Computed values

| compound | symmetry | case | expt. | method | result |
|---|---|---|---|---|---|
| monoclinic InAl3P4 | Cm, No. 8 | (010) surface, 3.9 Å film | - | r²SCAN | calculated minimum direct energy gap 2.666 eV |
| monoclinic MgZrAu6 | C2/m, No. 12 | neutral Au vacancy (V_Au) (next to 8 Au, 2 Mg and 2 Zr), 32-atom cell | - | r²SCAN | density of electronic states g(E) within roughly 0.4 eV on either side of the Fermi level 0.372 states/eV per atom |
| alpha-Cu3V2O8 | - | - | volume = 11.98 Å³/atom (diffraction) | r²SCAN | V/N 12.0 A^3/atom |
| hexagonal ThHg3 | P63/mmc, No. 194 | Au atom occupying a Hg lattice site (Au_Hg), 1 in 18 | - | HSE | density of electronic states g(E) within roughly 0.4 eV on either side of the Fermi level 0.457 states/eV per atom |